Computed values

[r2SCAN] strontium titanium ruthenium oxide (Sr2TiRuO6) [P4/mmm], under an applied pressure of 4.5 GPa: unit-cell parameter a = 3.893 Å, unit cell dimension c = 7.806 Å, ρ_calc = 5.897 g/cm^3, average nearest-neighbor distance = 2.098 Å, minimum first-shell distance around O = 1.925 Å, maximum first-shell bond length around oxygen = 1.978 Å
[LDA] KTiSSe [Pmm2]: volume per atom = 28.2 A^3/atom
[SevenNet-0 (machine-learned potential)] zinc mercury sulfide (ZnHgS2) [P-4m2]: VRH shear modulus G = 19.53 GPa, Young's modulus (Voigt–Reuss–Hill average) = 52.47 GPa, second-order elastic constant C11 = 85.22 GPa, second-order elastic constant C12 = 30.14 GPa, second-order elastic constant C13 = 48.71 GPa, second-order elastic constant C33 = 78.25 GPa
[PBE] iridium platinum nickel silicide (Ir2PtNiSi4) [Pm]: D(E) averaged from about 0.2 eV below to about 0.2 eV above EF = 0.244 states/eV per atom
[AM05] Zn5S3SeTe [Imm2]: computed direct band gap = 1.109 eV
[PBE] RuNi intermetallic [P4/mmm]: D(E) averaged from about 0.2 eV below to about 0.2 eV above EF = 1.309 states/eV per atom, ⟨vF⟩ = 3.898 10⁵ m/s
[PBE] MgZn intermetallic [P-6m2]: ρ_calc = 4.015 g/cm^3, average nearest-neighbor distance = 2.875 Å, unit-cell parameter a = 3.079 Å, unit cell dimension c = 4.518 Å, min. NN distance for Zn = 2.875 Å
[r2SCAN+D3(BJ)] Al3PSb2 [Imm2], at the lattice parameters of Ga3PSb2: incompressibility = 73 GPa
[r2SCAN] Ta3NbCo8 [R3m], no spin: D(E) averaged from about 0.4 eV below to about 0.4 eV above EF = 1.391 states/eV per atom
[PBEsol] TiSiO4 [F-43m], initial structure: F-43m: low-frequency dielectric constant = 4.9; vs measured: Ti0.5Si0.5O2 (alloy): static permittivity = 23 (sol-gel film calcined at 600 C, 0.5 kHz to 13 MHz, approximate)
[PET-OMAD-S (machine-learned potential)] AlIn3N2As2 [Pm]: E_form = -0.18 eV per atom
[PBE] brookite (TiO2): direction-averaged hole mass mh (harmonic mean) = 1.508 m0; vs measured: TiO2 (anatase, I41/amd): hole mass = 0.8 m_e (298 K)
[PBE] Ba3Ti2SnO9 [Cm]: average nearest-neighbor distance at the 8-coordinate Ba site = 2.866 Å
[PBEsol+D3] indium gallium telluride (InGaTe2) [P-6m2], (0001) in-plane biaxial strain of -0.8%: volume per atom = 31.7 A^3/atom
[SevenNet-l3i5 (machine-learned potential)] Sr2CrReO6 [Fm-3m]: volume per atom = 12.5 A^3/atom
[LDA] tungsten molybdenum telluride (WMoTe4), isolated sheet, both in-plane lattice constants changed by +2%: electron effective mass m* = 0.38 m0
[LAK] scandium indium yttrium nitride (Sc2InY2N5) [R-3m]: volume per atom = 13.3 A^3/atom
[LDA] GeHf5N8 [I-4]: lowest zone-centre optic mode frequency (negative when imaginary) = -61.29 1/cm, average ε∞ = 8.718, mean long-wavelength refractive index = 2.953
[PBEsol] TiZn2 intermetallic [Fd-3m], initial structure: Fd-3m: volume per atom = 14.5 A^3/atom; vs measured: TiZn2 (P63/mmc): volume = 15.19 Å³/atom (diffraction)
[CHGNet 0.3.0 (machine-learned potential)] cubic GeTe [Fm-3m]: VRH shear modulus G = 4.79 GPa, Young's modulus (Voigt–Reuss–Hill average) = 13.88 GPa, second-order elastic constant C11 = 54.05 GPa, second-order elastic constant C12 = 40.40 GPa, second-order elastic constant C44 = 3.77 GPa, ν_VRH = 0.449; vs measured: GeTe (R3m): shear modulus = 20 GPa (resonant ultrasound spectroscopy at room temperature), Young's modulus = 50.9 GPa (resonant ultrasound spectroscopy at room temperature); GeTe (rhombohedral, R3m): Poisson's ratio = 0.25 (ceramic, 300 K, derived from ultrasonic sound velocities)
[PBE] RhPtCd4 intermetallic [I4/mmm]: volume per atom = 22.0 A^3/atom
[AM05] titanium cadmium aluminum carbide (Ti4CdAlC2) [P-6m2], (10-10) in-plane biaxial strain of +0.8%: D(E) averaged from about 0.2 eV below to about 0.2 eV above EF = 0.512 states/eV per atom
[AM05] lead lanthanum niobium oxide (Pb2LaNbO6) [C2/m]: volume per atom = 15.5 A^3/atom
[GW (G0W0 from PBE)] ε-FeSi, uniaxial [001] strain of -1% (remark: doubtful: the k-points may have missed a band edge, or a crossing of bands): computed direct band gap = 0.219 eV; vs measured: unstrained FeSi (cubic FeSi (B20), P213): smallest direct gap = 0.07 eV (single crystal, 7 K, spectroscopic ellipsometry)
[MACE-MPA-0 (machine-learned potential)] Ag2Co3 [R-3m]: incompressibility = 126 GPa
[PBEsol] Ca2TiPbO6 [P4/mmm]: volume per atom = 13.1 A^3/atom
[LDA] cubic Laves phase SrPd2 [Fd-3m]: D(E) averaged from about 0.2 eV below to about 0.2 eV above EF = 0.490 states/eV per atom
[MACE-MPA-0 (machine-learned potential)] InGaScAlO6 [Cm], +2.4% biaxial strain in the (001) plane, other dimensions held: elastic strain energy = 13.65 meV atom⁻¹, average in-plane stress (tensile positive) = 7.047 GPa
[r2SCAN] Ge2SbInTe5 [P3m1], P3m1 chemical order, 30% hetero-pairs (remark: doubtful: it includes the strain energy of another functional's geometry): E_form = -0.14 eV per atom
[MEAM (force field)] CrFe2Co2Ni7 [P-4m2]: volume per atom = 11.2 A^3/atom
[PBE] Cd2AsCl [P3m1], +2.4% biaxial strain in the (0001) plane, other dimensions held: lowest zone-centre optic mode frequency (negative when imaginary) = 21.76 1/cm
[PBE] MgZnW2O8 [P2]: volume per atom = 11.4 A^3/atom